{"compound": "Cu2RuNi", "space_group": "I4/mmm", "method": "PW91", "mean density of states in a window of roughly ±0.2 eV centred on EF [states/eV per atom]": 1.144, "⟨vF⟩ [10⁵ m/s]": 1.926, "degree of spin polarisation around EF [%]": -51.05, "maximum site-projected spin moment [μB]": 0.947}
{"compound": "ZrTi3Ni4Sn4", "space_group": "P-43m", "method": "DFT (PBE)", "Debye temperature (elastic) [K]": 391.2}
{"compound": "monteponite (CdO)", "system": "-0.75% biaxial strain in the (111) plane", "method": "DFT-LDA", "remark": "doubtful", "mean density of states in a window of roughly ±0.2 eV centred on EF [states/eV per atom]": 0.044}
{"compound": "AlB2-type TaB2", "experiment": "bulk modulus 336.3 GPa (AlB2-type hexagonal, powder, equation of state from high-pressure X-ray diffraction)", "method": "DFT-LDA", "incompressibility [GPa]": 333}
{"compound": "RuSc", "space_group": "Pm-3m", "system": "on the lattice of TiRu", "method": "r2SCAN meta-GGA", "Debye temperature (elastic) [K]": 431.9}
{"compound": "HgNa2O2", "space_group": "I4/mmm", "system": "-4.5% biaxial strain in the (001) plane", "method": "PET-OMat-S (machine-learned potential)", "strain energy [meV/atom]": 19.29, "average in-plane stress (σxx + σyy)/2 (tensile > 0) [GPa]": -4.838}
{"compound": "rock-salt NaCl", "space_group": "Fm-3m", "system": "+0.8% uniaxial strain along [110]", "experiment": "unstrained NaCl (Fm-3m): band gap 9.0 eV", "method": "PW91", "calculated band gap [eV]": 5.17}
{"compound": "AlCuIr", "space_group": "P3m1", "method": "r2SCAN meta-GGA", "lowest zone-center optical phonon frequency (negative if imaginary) [cm^-1]": 94.14, "phonon-limited in-plane resistivity ρab at room temperature [μΩ-cm]": 16.45, "phonon-induced electrical resistivity in the c direction at room temperature [μΩ-cm]": 18.14, "electron-phonon mass enhancement parameter λ": 0.464, "electron mean free path at room temperature [nm]": 6.908}